| Formula | Symmetry | Theory | Result |
|---|---|---|---|
| Sr3Ag4Al4 | Immm | r²SCAN | density 4.83 g/cm3; energy relative to competing phases 50 meV per atom; cohesive energy of the solid 3.09 eV/atom; density of states at the Fermi level 0.54 per eV per atom |
| trigonal Ca3Al3SbSi2O14 | P321 | an estimate of Ce³⁺'s light (PBEsol ΔSCF and a learned potential's force constants) | estimated Stokes shift of the Ce³⁺ emission 0.44 eV; estimated FWHM of each of the two Ce³⁺ emission bands at 300 K 275 meV |